DFT results

Task: estimate the PBE+D3 result for Pb3BiV3O12 (Cc).
Answer: formation enthalpy -1.94 eV atom⁻¹

Q: What does DFT-PBE give for Tl$_4$CdI$_6$ (P4/mnc, no. 128)?
A: The formation enthalpy is -0.65 eV atom⁻¹.

Task: estimate the DFT-HSE06 result for orthorhombic YFeO3 (Pnma).
Answer: formation enthalpy -2.76 eV atom⁻¹

Task: estimate the RPBE result for Ba$_3$Er$_2$P$_4$S$_{16}$ (Pbcn, no. 60).
Answer: formation enthalpy -1.13 eV atom⁻¹

Task: estimate the DFT-PBEsol result for YbB$_6$ (Pm-3m, no. 221).
Answer: formation enthalpy -0.40 eV atom⁻¹

Q: What does MS2 give for Tl$_2$Te$_3$ (Cc, no. 9)?
A: The formation enthalpy is -0.14 eV atom⁻¹.
In the lab, Tl2Te3 (C2/c) shows a formation enthalpy of -0.187 eV per atom (at 298 K, by electromotive force measurements).

Q: What does r2SCAN0 give for uvarovite (Ca$_3$Cr$_2$Si$_3$O$_{12}$)?
A: The formation enthalpy is -3.19 eV atom⁻¹.
As measured, it has a formation enthalpy of -6034.6 kJ/mol (uvarovite, 298 K).

Q: What does r2SCAN+D4 give for orthorhombic Ag$_2$SO$_4$ (Fddd, no. 70)?
A: The formation enthalpy is -1.01 eV atom⁻¹.
When it is measured, the formation enthalpy is -715 kJ/mol (orthorhombic, 298 K).